formula; symmetry; case; functional; remark; result; measured
CdZn5S3Se3; Cm, No. 8; -; Stillinger-Weber (force field); -; bulk modulus B 74 GPa; -
Al4TeSeS2; P3m1, No. 156; at p = 3 GPa; r2SCAN+D3(BJ); -; lowest Γ-point phonon frequency excluding acoustic modes (imaginary reported as negative) 34.80 cm⁻¹; -
Ge2SbAuTe5; P3m1, No. 156; biaxially strained by +1% in the (0001) plane; DFT-LDA; -; near-Fermi-level density of states (DOS, window half-width ≈ 0.2 eV) 0.675 states/eV per atom; -
Sc2O3; P-3m1; -; GGA-PBEsol; -; "modulus of rigidity (Hill average) 39.88 GPa; Hill-averaged Young's modulus 111.5 GPa; single-crystal elastic constant C11 298.6 GPa; single-crystal elastic constant C12 172.9 GPa; single-crystal elastic constant C13 129.4 GPa"; Sc2O3 (Ia-3): shear modulus 90.5 GPa (on a polycrystal), Young's modulus 221 GPa
Au3Sb; P-6m2; -; optB88-vdW; doubtful: it includes the strain energy of another functional's geometry; relative total energy (Pmm2 phase taken as zero) 68.03 meV atom⁻¹; -
1H-CaAlSi; -; biaxially strained by +0.5% in the (0001) plane; PW91; -; "near-Fermi-level density of states (DOS, window half-width ≈ 0.2 eV) 0.349 states/eV per atom; ⟨vF⟩ 6.481 10⁵ m/s"; -
TiNb2N3; I4/mmm, No. 139; -; PET-OMat-S (machine-learned potential); without LO-TO splitting; maximum zone-center phonon frequency (no LO-TO splitting) 539 cm⁻¹; -
ThO2; Fm-3m; -; PBEsol+D3(BJ)-ATM; -; total (electronic + ionic) dielectric constant 19; static permittivity 18.9 (298 K)